PET-OMat-S (machine-learned potential) gives monoclinic Pt2Co2GeSi3 (space group #6) a Voigt–Reuss–Hill shear modulus of 73.43 GPa, a Young's modulus (Voigt–Reuss–Hill average) of 192.7 GPa, a Poisson's ratio (Hill) of 0.312, a longitudinal wave velocity of the polycrystalline aggregate of 5.196 km/s, a polycrystalline transverse sound velocity of 2.714 km/s and a Debye temperature from elastic wave velocities of 376.5 K.
MACE-MPA-0 (machine-learned potential) gives hexagonal WSiC2 (space group #186) (ε_biax = -3% in the (0001) plane, all other strains zero) (remark: without LO-TO splitting) an ω_max(Γ) of 788 cm⁻¹.
r²SCAN+rVV10 gives β-Sn3N4 (space group #176) an electron band mass of 0.11 mₑ.
DFT-r2SCAN gives monoclinic SnSiO4 (space group #4) (+1% (010) biaxial strain) a calculated band gap E_g of 3.1 eV.
r²SCAN+rVV10 predicts that scacchite (MnCl2) (space group #166) (remark: not the ground state) has a cell volume per atom of 23 A^3/atom.
rev-vdW-DF2 predicts that orthorhombic InI (space group #63) has a ρ of 5.420 g cm⁻³, an average distance from each atom to its closest neighbor of 3.253 Å, a lattice parameter a of 4.787 Å, a b lattice parameter of 12.79 Å, a lattice parameter c of 4.838 Å and a ⟨d⟩ from the In site to its 9 NNs of 3.559 Å. Experiment gives InI (Cmcm) a density of 5310 kg/m³ and a = 4.763, b = 12.781, c = 4.909 Å (diffraction, on the paper's own axes).
DFT-PBEsol predicts that hexagonal TaWN2 (space group #174) (cell parameters taken from TaNbN2) has an average distance from each atom to its closest neighbor of 2.063 Å and a mean distance between the W site and its first-shell neighbors of 2.123 Å.
DFT-PBEsol predicts that hexagonal MoRu (space group #187) has a cell volume per atom of 14 A^3/atom.
TPSS predicts that tetragonal SiC3 (space group #115) (+3% (001) biaxial strain) has a cell volume per atom of 8 A^3/atom.
DFT-PBEsol gives As3Sb (space group Pm) (+1.6% uniaxial strain along [001]) a cell volume per atom of 24 A^3/atom.
DFT-PBEsol predicts that rhombohedral Mo2CoNiSi2 (space group #166) (+1% (0001) biaxial strain) has a lattice parameter a of 4.014 Å, a lattice parameter c of 18.50 Å, a ρ of 7.058 g cm⁻³, an average distance from each atom to its closest neighbor of 2.359 Å, a minimum first-shell distance around Co of 2.370 Å and a maximum first-shell bond length around cobalt of 2.431 Å.
DFT (LDA) predicts that monoclinic Sn4SeTe7 (space group #6) (remark: doubtful: it includes the strain energy of another functional's geometry) has a ΔE_f of -0.1 eV per atom.
revTPSS gives orthorhombic HfTi2VSi4 (space group #25) a N(E) within ~0.2 eV of E_F of 0.529 states/eV per atom.
DFT-PBE predicts that MgZnSe2 (space group P3m1) (+0.5% uniaxial strain along [1-100]) (remark: without LO-TO splitting) has an ω_max(Γ) of 282 cm⁻¹.
DFT-PBEsol predicts that RhSn (space group P213) (+0.5% uniaxial strain along [110]) has an E_strained − E_unstrained of 0.184 meV atom⁻¹ and a σ (uniaxial, tension positive) of 0.649 GPa.
HSE06@PBE predicts that a sheet of GaSe has a calculated band gap E_g of 3.0 eV.
B3LYP predicts that trigonal In3AlGa2P6 (space group #157) has a calculated lowest direct bandgap of 2.166 eV.
DFT-PBE predicts that trigonal CuNiSn2 (space group #164) has a cell volume per atom of 18 A^3/atom.
DFT-PBE predicts that rock-salt NbC (space group Fm-3m) has a N(E) within ~0.2 eV of E_F of 0.372 states/eV per atom and a mean Fermi speed of 8.018 10⁵ m/s.
MACE-MPA-0 (machine-learned potential) gives monoclinic Sn2Ge4Se3Te3 (space group #8) a cell volume per atom of 28 A^3/atom.
PET-OMAD-S (machine-learned potential) gives Pt6GaPb (space group P4/mmm) a ΔE_f of -0.3 eV per atom.
GW (G₀W₀@PBE) predicts that hexagonal SiGe (space group #187) (ε_biax = +1.6% in the (0001) plane, all other strains zero) has a calculated band gap E_g of 0.8 eV. Measurements on Si0.5Ge0.5 (alloy, amorphous) find an optical gap of 1.45 eV (film, hydrogenated a-Si,Ge:H, about 50 at.% Ge, glow discharge, Tauc plot).
EAM (force field) predicts that orthorhombic Ti2TaCu6Pt3 (space group #25) (remark: doubtful: it relaxed to a cell whose proportions differ from the given one's by over 8%; without LO-TO splitting) has an ω_max(Γ) of 287 cm⁻¹.
DFT-PBEsol gives monoclinic InGa5N4As2 (space group #8) (uniaxial ε_[010] = +3%, ε_⊥ = 0) (remark: doubtful) a N(E) within ~0.4 eV of E_F of 0.035 states/eV per atom.